At the r²SCAN+rVV10 level, MoO3 (space group P21) shows a V/N of 13.6 Å³/atom. Experimentally, MoO3 (Pnma) has a volume of 12.69 Å³/atom (diffraction).
At the r²SCAN level, Zr<sub>5</sub>GaSn<sub>3</sub> (space group P6<sub>3</sub>/mcm, no. 193) shows a computed bandgap of 0.00 eV.
At the r²SCAN+D4 level, ZrCl<sub>4</sub> (space group Imma, no. 74) shows a ΔH<sub>f</sub> of -2.09 eV per atom. When ZrCl4 (monoclinic, P2/c) is measured, the formation enthalpy is -979.8 kJ/mol, or -2.031 eV/atom (298 K).
According to r²SCAN, LiMg<sub>2</sub>Tl (space group Fm-3m, no. 225) has a V/N of 20.6 Å³/atom. When it is measured, the volume is 19.97 Å³/atom (diffraction).